| Compound | Space group | Functional | Remark | Result | observed |
|---|---|---|---|---|---|
| mullite-type Ga<sub>4</sub>Bi<sub>2</sub>O<sub>9</sub> | - | r2SCAN | without LO-TO splitting | highest optical phonon frequency at Γ 859 cm-1 | highest zone-centre phonon = 851 cm⁻¹ (powder, FTIR absorption peak) |
| Hf<sub>2</sub>AsO<sub>2</sub> | I4/mmm, No. 139 | r2SCAN | - | bulk modulus 180 GPa | - |
| CdHg<sub>4</sub>Se<sub>5</sub> | I-4m2, No. 119 | r2SCAN | - | mass density 7.39 g/cm^3; formation energy ΔE<sub>cp</sub> relative to the most competing phases 6 meV/atom; cohesive energy (E<sub>coh</sub>) 1.91 eV/atom | - |
| AlGeTe | R-3m | r2SCAN, of the electrons alone, at long wavelengths | - | birefringence Δn 0.505; refractive index n 2.996 | - |